| formula | symmetry | case | experimental value | method | remark | result |
|---|---|---|---|---|---|---|
| TiReSSe3 | P3m1 | - | - | rVV10 | - | magnetic moment per atom 0.14 μB per atom |
| Hf2ZrN | Cmmm | +2.4% uniaxial strain along [010] | - | WC | - | calculated band gap 0.00 eV |
| KRb2CuO2 | I4/mmm | - | - | r2SCAN | - | mean atomic volume 23.7 A^3/atom |
| BaZrAs2 | P63/mmc | - | - | WC | - | density of electronic states g(E) within roughly 0.2 eV on either side of the Fermi level 0.207 states/eV per atom |
| In6NP2As3 | P3m1 | biaxially strained by +2% in the (0001) plane, cell otherwise fixed | - | LC-ωPBE | - | calculated smallest direct gap 3.857 eV; strain energy per atom 11.73 meV per atom; direction-averaged in-plane stress σip (positive for tension) 3.769 GPa |
| Cd3STe2 | Imm2 | biaxially strained by -3% in the (001) plane, cell otherwise fixed | - | PBEsol | without LO-TO splitting | top zone-centre optical mode 289 cm⁻¹ |
| VCu | P4/mmm | - | - | MS2 | doubtful: it relaxed to a cell whose proportions differ from the given one's by over 8% | density of electronic states g(E) within roughly 0.2 eV on either side of the Fermi level 1.123 states/eV per atom; average band velocity magnitude at EF 3.669 10⁵ m/s |
| SnTaNbO6 | Cm | - | - | HSE06 | - | calculated band gap 3.11 eV |
| TiNb2WP4 | Pmm2 | - | - | PET-OMat-S (machine-learned potential) | - | mean atomic volume 15.5 A^3/atom |
| HfSn2SiO8 | Cmm2 | - | - | PBEsol | - | directionally averaged hole effective mass (harmonic mean) 1.647 m_0; G_Hill 110.9 GPa; Hill-averaged Young's modulus 285.1 GPa; VRH Poisson's ratio 0.285; polycrystalline longitudinal elastic wave velocity vl 7.189 km s⁻¹ |
| Fe2Zn2OS3 | C222 | - | - | PBEsol | - | density of electronic states g(E) within roughly 0.4 eV on either side of the Fermi level 0.672 states/eV per atom; G_Hill 15.19 GPa; Hill-averaged Young's modulus 42.42 GPa; highest Γ-point phonon frequency of the simulation cell 422.9 cm⁻¹; highest spin magnetic moment among all atomic sites 2.259 Bohr magnetons; VRH Poisson's ratio 0.396 |
| MgHg3S2Te2 | R3m | +2% (0001) biaxial strain | - | r2SCAN | - | lowest q = 0 optical phonon frequency ν_opt (minus sign if imaginary) 16.52 cm⁻¹ |
| NbPt2Ni | C2/m | - | - | HSE06 | - | density of electronic states g(E) within roughly 0.4 eV on either side of the Fermi level 0.491 states/eV per atom; spin polarization near EF 55.14 %; highest spin magnetic moment among all atomic sites 0.572 Bohr magnetons |
| Co3Ge | Pm-3m | - | - | rSCAN | - | mean atomic volume 11.4 A^3/atom |
| CaCsSCl | R3m | - | - | AFQMC | - | atomization energy per atom 3.939 eV atom⁻¹ |
| Cd4Hg4S7Se | P3m1 | - | - | r2SCAN | - | density 6.176 g/cm^3; average nearest-neighbor distance 2.561 angstrom; lattice constant a 4.199 angstrom; lattice parameter c 27.39 angstrom; mean bond length between the Hg site and its 4 nearest neighbours 2.569 angstrom |
| RhCu | P4/nmm | - | - | r2SCAN+SOC | - | calculated band gap 0.00 eV |
| L12 Ag3Mg | Pm-3m | - | volume = 17.34 Å³/atom (diffraction) | rev-vdW-DF2 | - | mean atomic volume 17.4 A^3/atom |
| CsRbPdH4 | Pmmm | - | - | HSE06 | - | lowest q = 0 optical phonon frequency ν_opt (minus sign if imaginary) 48.27 cm⁻¹ |
| Zr3RuCd2 | P4/mmm | - | - | r2SCAN-L | - | heat of formation -0.24 eV atom⁻¹ |
| Zn2Cd2Se2TeS | P1 | - | - | r2SCAN | - | calculated smallest direct gap 1.350 eV |
| WRh7 | Fm-3m | - | - | rev-vdW-DF2 | - | heat of formation -0.11 eV atom⁻¹ |
| NbRu5Si4 | P4/mmm | - | - | WC | - | heat of formation -0.61 eV atom⁻¹ |
| CuPdAg4 | Pmmm | - | - | HSE06 | - | calculated band gap 0.00 eV |
| Ta2O5 | Pmmn | -3% biaxial strain in the (001) plane | unstrained Ta2O5 (phase not stated): refractive index = 2.28 (at 400 nm) | HSE06+BSE | - | binding energy Eb of the lowest-energy direct exciton 0.958 eV; energy of the lowest optically active exciton 4.346 eV; n at 589 nm including e–h interaction 2.131 |
| SrGeCl | R-3m | - | - | HSE06 | - | CBM effective mass 0.09 m_0 |
| BaSrAuAs | F-43m | - | - | LDA | without LO-TO splitting | top zone-centre optical mode 119 cm⁻¹ |
| ordered Ga0.75Al0.25N | I-42m | -3% axial strain in the [001] direction | - | PBEsol | without LO-TO splitting | top zone-centre optical mode 710 cm⁻¹ |
| TiV6Ga | Amm2 | fixed TiNb6Ga cell | - | HSE03+SOC | - | density of electronic states g(E) within roughly 0.2 eV on either side of the Fermi level 1.090 states/eV per atom |
| ordered Hg0.4Zn0.6S | R3m | - | - | r2SCAN | - | mean atomic volume 22.0 A^3/atom |
| Cu2ZrBi2 | P-3m1 | - | - | PET-OMAD-S (machine-learned potential) | - | G_Hill 18.20 GPa; Hill-averaged Young's modulus 47.66 GPa; C11 113.1 GPa; C12 45.20 GPa; C13 19.70 GPa; C33 39.89 GPa |
| Pd6Ge2Si | P-62m | - | - | WC | doubtful: it includes the strain energy of another functional's geometry | heat of formation -0.64 eV atom⁻¹ |